Measurements on Al0.4Ga0.6Sb (alloy, F-43m) find a band gap of 1.16 eV (300 K, cast ingot, p-type 8.6e17 to 2.8e18 cm-3, optical).
Q: What does PBE0 give for tetragonal Ga$_{3}$Al$_{2}$Sb$_{5}$ (gallium aluminum antimonide) in I$\bar{4}$m2, #119?
A: The calculated minimum direct band gap is 1.335 eV.

Q: What does optB86b-vdW give for triclinic SiGeSeS$_{3}$ in P1, #1?
A: The calculated minimum direct band gap is 2.135 eV.

Measurements on unstrained LaGaO3 (Pnma) find a band gap of 4.4 eV.
Task: estimate the WC result for rhombohedral LaGaO3 in R-3c (+1.2% biaxial strain in the (0001) plane).
Answer: calculated minimum direct band gap 3.103 eV

Q: What does PBE0 give for CdGeNAs in P3m1?
A: The calculated minimum direct band gap is 1.139 eV.